Crystal	Space group	Case	lab value	Functional	Remark	Maximum zone-center phonon frequency (no LO-TO splitting) [cm⁻¹]
TaO (tantalum monoxide)	R3̄m, rhombohedral	-	-	PBEsol	without LO-TO splitting	320
CaSnS₂	P4/mmm, tetragonal	-	-	PET-MAD-S 1.6 (machine-learned potential)	without LO-TO splitting	207
La₂Ni₃Ge	P6̄m2, hexagonal	(0001) in-plane biaxial strain of +1%	-	r²SCAN	without LO-TO splitting	226
ordered K₀.₅Rb₁.₅PtH₂	P4̄m2, tetragonal	-	-	r²SCAN	without LO-TO splitting	2013
VRh₂Ni	P4/mmm, tetragonal	-	-	SevenNet-l3i5 (machine-learned potential)	without LO-TO splitting	242
BaSbO₃	R3̄, rhombohedral	-	BaSbO3 (breathing-distorted cubic perovskite, Fm-3m): highest zone-centre phonon = 672 cm⁻¹ (powder, Raman scattering)	PBEsol	without LO-TO splitting	568
InSnTe₃	P3̄1m, trigonal	-	-	LDA	without LO-TO splitting	204
B3N2P	I-4m2	-1.5% biaxial strain in the (110) plane	-	PBEsol	without LO-TO splitting	1057
MnCoNi₄	Pmm2, orthorhombic	at a pressure of 10 GPa	-	MEAM (force field)	without LO-TO splitting	341
Mg2RuH6	Fm-3m	-	-	r²SCAN	without LO-TO splitting	2051
YNbN₂	P6₃/mmc, hexagonal	(0001) in-plane biaxial strain of +4.5%	-	r²SCAN	without LO-TO splitting	641
MgHg₃RhNi	C2/m, monoclinic	at a pressure of 12 GPa	-	PBEsol	without LO-TO splitting	378
B11 TiAg	-	+2.4% strain along [110], no Poisson relaxation	-	HSE06	without LO-TO splitting	310
HfRu2Si2	I4/mmm	-	-	PET-OMat-S (machine-learned potential)	without LO-TO splitting	495
AlN	F-43m	-3% uniaxial strain along [110], other dimensions held	AlN (F-43m): highest zone-centre phonon = 646 cm⁻¹ (film, infrared spectroscopic ellipsometry)	PBEsol	without LO-TO splitting	686
chalcopyrite zinc silicon nitride	-	-	-	HISS	without LO-TO splitting	932
CuZr₂N	R3m, rhombohedral	-	-	PBEsol	without LO-TO splitting	517
LiBrF2	R-3m	-	-	PET-MAD-S 1.6 (machine-learned potential)	without LO-TO splitting	470
InCu₃S₂	C2/m, monoclinic	-	-	r²SCAN	without LO-TO splitting	324
ordered Mg₀.₂₅Cd₀.₂₅Hg₀.₅Se	I4̄2m, tetragonal	-	-	PET-OMAD-S+D3(BJ) (machine-learned potential)	without LO-TO splitting	288
Ta2W2Co	I4/mmm	-	-	EAM (force field)	not the ground state; without LO-TO splitting	208
HfZr4S3Se7	P3m1	-	-	rVV10	without LO-TO splitting	305
Ba2RuInO6	Fm-3m	-	-	SevenNet-0 (machine-learned potential)	not the ground state; without LO-TO splitting	704
Be₂Zn₃Se₄Te	R3m, rhombohedral	(112̄0) in-plane biaxial strain of -3%	-	r²SCAN	without LO-TO splitting	567
LiRhNiIn	F4̄3m, cubic	-	-	PBEsol	without LO-TO splitting	397
Cd₂ZnTe₃	P3m1, trigonal	(0001) in-plane biaxial strain of +1%	-	r²SCAN	without LO-TO splitting	177
Au₃BiS₄	I4̄2m, tetragonal	-	-	r²SCAN	without LO-TO splitting	267
GaMoO4F	P4/nmm	at 12 GPa	-	HSE12s	without LO-TO splitting	1107
CuNb₃O₈	C2/c, monoclinic	-	-	HSE06	without LO-TO splitting	901
NiAuSn	I4/mmm, tetragonal	-1.5% uniaxial deformation along [100]	-	PBEsol	without LO-TO splitting	206
RuAu₃	Pm3̄m, cubic	-	-	LDA	without LO-TO splitting	180
Cd5S4Te	I-4	-	-	PBEsol	without LO-TO splitting	286